First-principles data

Q: What does r²SCAN give for NiCo5 [P-3m1]?
A: The compression modulus is 210 GPa.

Q: What does r²SCAN give for Ru4Co3NaO12 [Im-3]?
A: The compression modulus is 235 GPa.

Task: estimate the r²SCAN result for Pd5Co3 [P4/mmm].
Answer: compression modulus 189 GPa

Task: estimate the GGA-PBEsol result for Os2Mo3SiC [Fd-3m].
Answer: compression modulus 330 GPa

Q: What does r²SCAN give for LiCa4B3N6 [Im-3m]?
A: The compression modulus is 92 GPa.

Q: What does r2SCAN+U give for Cr2SiO4 [P42/mcm]?
A: The compression modulus is 106 GPa.
When Cr2SiO4 (thenardite structure, Fddd) is measured, the bulk modulus is 94.7 GPa (high-pressure structure refinement).

Task: estimate the r2SCAN+rVV10 result for Bi2Se3 [Pnnm].
Answer: compression modulus 32 GPa
In the lab, Bi2Se3 (rhombohedral tetradymite, R-3m) shows a bulk modulus of 53 GPa (300 K, high-pressure powder XRD).

Q: What does r²SCAN give for Mn3YB2 [P6/mmm]?
A: The compression modulus is 125 GPa.

Task: estimate the r²SCAN result for GaMn2C MAX phase.
Answer: compression modulus 165 GPa

Task: estimate the r²SCAN result for Ir2CoSb [I4/mmm].
Answer: compression modulus 235 GPa

Task: estimate the r2SCAN+U result for Mn2MgO4 [I41/amd].
Answer: compression modulus 145 GPa
Measurements on Mn2MgO4 (tetragonal spinel, I41/amd) find a bulk modulus of 156 GPa (high-pressure synchrotron powder XRD).

Task: estimate the r²SCAN result for Ta2MgN4 [Cc].
Answer: compression modulus 177 GPa